Formula  Space group  System  Theory  Result  expt.
BKLi₂N₂  #139  -  LDA  theoretical minimum direct band gap 3.885 eV  -
Pb₂Rh₃S₂  #166  -  PBEsol  formation enthalpy -0.41 eV atom⁻¹  -
tetragonal O₂Zr  -  -  WC  volume per atom 11.2 Å³/atom  volume = 11.16 Å³/atom (diffraction)
Ru5GeSi4  R-3m  -  SevenNet-l3i5 (machine-learned potential)  K_0 264 GPa  -
MnNbP₂  #164  at 3 gigapascals  rSCAN  N(E) within ~0.2 eV of E_F 0.509 states/eV per atom; average Fermi velocity 3.729 10⁵ m/s; degree of spin polarisation around E_F -28.06 %; highest spin magnetic moment among all atomic sites 2.575 Bohr magnetons  -
PtSSe  -  sheet, biaxially strained in plane by +1%  LDA  electron affinity χ 4.69 eV  -
Si3Ge3N8  R3  -  PBEsol  theoretical electronic band gap 3.05 eV  -
HfMg₂NbO₆  #123  -  r2SCAN  volume per atom 12.9 Å³/atom  -
MgZn4Te5  R3m  -  PBEsol  ρ 5.303 g/cm^3; average nearest-neighbor distance 2.639 angstrom; cell length a 4.332 angstrom; length of lattice vector c 53.40 angstrom; average of the 4 shortest interatomic distances from the Te site 2.660 angstrom  -
HfZrTiN3  I4mm  -  PBEsol  volume per atom 10.9 Å³/atom  -
CHf₂N  #166  +2% isotropic strain within the (112̄0) plane  PET-MAD-S 1.6 (machine-learned potential)  energy difference ΔE with respect to the unstrained lattice 14.19 meV/atom; average in-plane stress (σ_xx + σ_yy)/2 (tensile > 0) 9.100 GPa  -
MoS₃SeW  #156  +1.6% isotropic strain within the (0001) plane  PBE+D3(BJ)  lattice strain Δd/d_0 of the (0001) planes -0.537 %  -